{"compound": "LaPdPt2Si2", "space_group": "P-3m1", "method": "r²SCAN", "bulk modulus B0 [GPa]": 148}
{"compound": "Ca2Pd3Si2", "space_group": "C2/m", "method": "r²SCAN", "bulk modulus B0 [GPa]": 74}
{"compound": "ScMgNi4", "space_group": "No. 216", "method": "r²SCAN", "bulk modulus B0 [GPa]": 150}
{"compound": "B19 MoIr", "space_group": "Pmma", "method": "r²SCAN", "bulk modulus B0 [GPa]": 332}
{"compound": "C2H8ClN5O", "space_group": "P-1", "method": "r²SCAN+rVV10", "bulk modulus B0 [GPa]": 19}
{"compound": "YPd5Te", "space_group": "No. 123", "method": "r²SCAN", "bulk modulus B0 [GPa]": 128}
{"compound": "Mg3PdZn2", "space_group": "No. 123", "method": "r²SCAN", "bulk modulus B0 [GPa]": 70}
{"compound": "wurtzite magnesium selenide", "space_group": "No. 186", "method": "r²SCAN+rVV10", "bulk modulus B0 [GPa]": 51, "experiment": "MgSe (Fm-3m): bulk modulus = 62.8 GPa (powder, energy-dispersive X-ray diffraction under pressure)"}
{"compound": "Na2In2B2P4O16(OH)2", "space_group": "No. 14", "method": "r²SCAN", "bulk modulus B0 [GPa]": 68}
{"compound": "LaYCu2O4", "space_group": "No. 164", "method": "r²SCAN", "bulk modulus B0 [GPa]": 116}
{"compound": "Cu3Au3Al2", "space_group": "Pmmm", "method": "r²SCAN", "bulk modulus B0 [GPa]": 152}
{"compound": "CaPd8", "space_group": "No. 139", "method": "r²SCAN", "bulk modulus B0 [GPa]": 145}